We ran the study of a defect in DD-RSH-CAM (with r2SCAN's lattice and size correction) on the point defect $\mathrm{H_{i}}$ in Ag$_{3}$TaTe$_{4}$ (space group P-43m) and found that its defect's donor level by DD-RSH-CAM, below the conduction-band bottom is 1.56 eV, its defect's acceptor level by DD-RSH-CAM, above the valence-band top is 0.95 eV, its defect's deepest level by DD-RSH-CAM, from the nearer band edge is 0.95 eV and its formation energy of interstitial H⁺ at the valence-band top, from H2 gas, by DD-RSH-CAM is 1.35 eV.
When Zr$_{36}$Ni$_{11}$BiN$_{12}$ (001) (space group Pmm2) is calculated with r2SCAN meta-GGA, the surface energy is 2.08 J/m2.
We ran r2SCAN+U on NiS$_{2}$O$_{7}$ (space group P2$_{1}$) and found that its magnetic moment is 0.00 μB/atom.
When SrSn$_{2}$O$_{3}$ (space group Pcca) is calculated with HSE06 hybrid DFT, the theoretical least direct gap is 3.00 eV.
We ran r2SCAN+rVV10 on Ag$_{6}$Be$_{2}$GaSn$_{2}$MoTe$_{12}$ (space group Fmm2) and found that its theoretical band gap is 0.00 eV.
When InPS$_{4}$ (space group I-4) is calculated with r2SCAN+rVV10, the theoretical band gap is 2.80 eV. As measured, it has a band gap of 3.44 eV.
When TiO (space group C2/m) is calculated with r2SCAN meta-GGA, the density is 4.88 g/cm³, the cohesive energy is 6.49 eV/atom and the states at Fermi level is 0.352 per eV per atom. Measurements on TiO (phase not stated) find a density of 4.9 g/cm³ and a cohesive energy of 1238.8 kJ/mol (standard enthalpy of atomisation at 298 K).
When VRu$_{2}$Ir$_{2}$ (space group C2/c) is calculated with r2SCAN, from the Fermi surface, the mean plasma frequency is 4.36 eV.
We ran HSE06 hybrid DFT on Na$_{3}$Ga$_{2}$(PO$_{4}$)$_{2}$F$_{3}$ (space group Cmcm) and found that its theoretical least direct gap is 6.08 eV.
We ran RPBE on the (010) surface of Lu7ZrNiCuGe6 (space group P-1) (remark: on (010)) and found that its barrier to splitting gaseous N2 in RPBE is 0.00 eV.
When Gd16O25 (space group R3) is calculated with HSE06 hybrid DFT, the theoretical band gap is 0.16 eV.
When cesium tantalum sulfide (CsTa68S8) (space group P4/mmm, tetragonal) is calculated with DFT (PBEsol), the density is 14.45 g/cm³, the energy above competing phases is 23 meV/atom and the states at Fermi level is 0.99 per eV per atom.